First-principles data

Within r²SCAN, a (11-20)-oriented surface of Mg₂Cd₂Se₃Te (#160) (4.3 Å thick) is found to have an E_vac − E_CBM of 3.30 eV.

Within HISS, Bi on the Si site (BiSi) (site 6 of 7) in Si₇C₃Ge₄ (#1) (1-in-14 replacement) is found to have a D(E) averaged from about 0.4 eV below to about 0.4 eV above EF of 0.071 states/eV per atom.

The (10-10) surface of VCo3Ni3 (P63/m) (11.4 Å film) was studied in r²SCAN (remark: doubtful), where its γ_surf equals 2.85 J/m^2.

Within r²SCAN, Ba₃SiI₂ (#70) is found to have an average volume per atom of 44.6 Å³ per atom. In experiments on it, the volume is 43.50 Å³/atom (diffraction).

MoNi2 (I4/mmm) was studied in r²SCAN, where its D(E) averaged from about 0.2 eV below to about 0.2 eV above EF equals 0.965 states/eV per atom and its ⟨vF⟩ equals 3.383 10⁵ m/s.

MnNi₄Si₂Ge₄ (#121) was studied in MACE-MPA-0 (machine-learned potential), where its ΔEf equals -0.18 eV per atom.

ordered Si₀.₅Ge₀.₅N₂ (#14) was studied in r²SCAN, where its average volume per atom equals 7.9 Å³ per atom.

A (11-20)-oriented surface of Ti₄SnPN₂ (#187) (4.7 Å thick) was studied in rev-vdW-DF2, where its D(E) averaged from about 0.2 eV below to about 0.2 eV above EF equals 0.609 states/eV per atom.

Within BLYP, K2Au2ZrTe4 (C222) is found to have a CBM effective mass of 0.25 m₀.

Within HSE, a (010)-oriented surface of LuBiO₄ (#15) (5.5 Å thick) is found to have a theoretical direct band gap of 2.896 eV.

A neutral Pd vacancy (site 1 of 5) in ScNbPd14 (P4/mmm) (32-atom cell, from the pure elements) was studied in MACE-MPA-0 (machine-learned potential), where its energy of formation equals 1.14 eV.

Within r²SCAN, the (110) surface of VNbO4 (C2/m) (7.3 Å film) is found to have a largest on-site spin moment of 1.566 Bohr magnetons.

Neutral interstitial P (Pᵢ) in Al₂NP (#115) (32 atoms per supercell, pure elements as reference) was studied in optB88-vdW (remark: doubtful: it includes the strain energy of another functional's geometry), where its energy of formation equals 2.11 eV.

A (11-20)-oriented surface of hexagonal tantalum diboride (7.7 Å thick) was studied in GGA-PBEsol, where its D(E) averaged from about 0.2 eV below to about 0.2 eV above EF equals 0.233 states/eV per atom.

Within PET-OMat-S (machine-learned potential), a neutral Ba vacancy in Ba2IrCuO6 (I4/m) (30-atom cell, from the pure elements) (remark: not the ground state) is found to have an energy of formation of 6.74 eV.

Within r2SCAN+D3(BJ), Cu on the Zn site (CuZn) (site 3 of 5) in MgZn₅O₆ (#6) (1-in-10 replacement) is found to have a total spin moment per cell of 1 Bohr magnetons and a largest on-site spin moment of 0.665 Bohr magnetons.

Within GGA-PBEsol, TaW₄ (#87) is found to have a D(E) averaged from about 0.2 eV below to about 0.2 eV above EF of 0.369 states/eV per atom.

Within r²SCAN, a (001)-oriented surface of U₂RhC₂ (#139) (12.3 Å thick) is found to have a D(E) averaged from about 0.2 eV below to about 0.2 eV above EF of 0.925 states/eV per atom, a spin polarization near the Fermi level of 83.64 % and a largest on-site spin moment of 1.726 Bohr magnetons.

Within r²SCAN, Se on the P site (SeP) in Al₄PAsSb₂ (#38) (1-in-4 replacement) (remark: doubtful) is found to have a total spin moment per cell of 0.111 Bohr magnetons and a largest on-site spin moment of 0.019 Bohr magnetons.

A (101)-oriented surface of Co₄PdAl₅ (#123) (5.5 Å thick) was studied in r²SCAN, where its E_vac − EF equals 4.09 eV.

The neutral Ti vacancy (VTi) (site 1 of 2) in Ti₂AlN (#160) (supercell of 28 atoms) was studied in MS-B86bl, where its D(E) averaged from about 0.4 eV below to about 0.4 eV above EF equals 0.438 states/eV per atom.

A (010)-oriented surface of BaAgVTe₃ (#11) (8.5 Å thick) was studied in r²SCAN, where its ionisation energy equals 4.44 eV.

Within GGA-PBEsol, Sr2PtPd3Al4 (P-4m2) is found to have an average volume per atom of 19.6 Å³ per atom.

Within HSE, a (100)-oriented surface of Ru₂PtCuAl₂ (#65) (8.3 Å thick) is found to have a D(E) averaged from about 0.2 eV below to about 0.2 eV above EF of 0.594 states/eV per atom.